Computed values

Compound, Symmetry, Case, Theory, Calculated band gap [eV], experiment
HfTaW2Mo4, P4/mmm, -, AM05, 0.0, -
SnSi₅N₈, Pm, -, LDA, 3.0, -
V₂ZnCu, P4mm, constrained to the V₂AuCu lattice, HSE06, 0.0, -
EuAgSeF, P4/nmm, "uniaxial ε_[110] = +3%, ε⊥ = 0", SOGGA, 0.0, "unstrained EuAgSeF (P4/nmm): band gap = 2.11 eV (powder, diffuse reflectance spectroscopy)"
magnesium gallate, Cmcm, -, HSE06, 4.7, -
BaZrAsPO₈, Cm, under biaxial strain of -1.6% in the (001) plane, DSH, 8.3, -
n = 2 Ruddlesden–Popper Ba₃Hf₂S₇, -, -, HSE12, 1.8, -
Cs₂AgTlCl₅F, I4mm, -, evGW@r2SCAN, 1.9, -
GeCu2O4, Fddd, -1% biaxial strain in the (110) plane, HSE06, 3.2, -
Cd2Ge2AsP3, C2, "+2% uniaxial strain along [100], other dimensions held", DD-r2SCANH, 1.2, -
CdZn₂SeTe₂, P2, -, HSE06, 1.0, -
HfZrRu₂Bi₂, P-4m2, -, r2SCAN+SOC, 0.0, -
AgAuS, P2₁/m, under biaxial strain of -2% in the (100) plane, r2SCAN+D3(BJ), 0.4, -
GeSiC₂, P-4m2, under an applied pressure of 4 GPa, DD-r2SCANH, 2.6, -
Au₂Ag, I4/mmm, -, LDA (VWN)+SOC, 0.0, -
Nb₅In, P-62m, -, HSE06, 0.0, -
SrPdCd₄, P-6m2, -, HSE06, 0.0, -
Ni₂In₃, P-3m1, -, BLYP, 0.0, -
Ta₅V, Cmmm, -, PBEsol, 0.0, -
TiMoSSe₃, P3m1, under biaxial strain of -0.8% in the (0001) plane, PBEsol+DMFT, 0.0, -
SnCdSeTe, P63mc, -, HSE06, 0.8, -
Ba₅AsP₇, Cm, -, evGW0@r2SCAN, 1.5, -
wurtzite beryllium oxide, P6₃mc, -, DD-r2SCANH, 11.5, band gap = 10.6 eV
LiRh2Ge, Immm, -, r²SCAN, 0.0, -
Fe₆SnGe, P4/mmm, -, HISS, 0.0, -
YAl₃O₆, R3, uniaxial [0001] strain of +0.75%, HISS, 8.2, -
barium nickelate, P6₃mc, "uniaxial ε_[11-20] = +3%, ε⊥ = 0", HISS, 3.8, -
Ga₂AlAs₃, P3m1, under biaxial strain of +1.2% in the (0001) plane, DD-PBE0, 1.1, -
HfRuVSi₂, I-4m2, -, HISS, 0.0, -
TaCoAl, Imma, -, HSE06, 0.0, -
Zr₃SeTe₅, P3m1, under biaxial strain of -1.6% in the (0001) plane, HSE06+D3(BJ), 0.0, -
FrCs4HBr4, I4/m, +1.5% uniaxial strain along [100], DD-r2SCANH+SOC, 5.5, -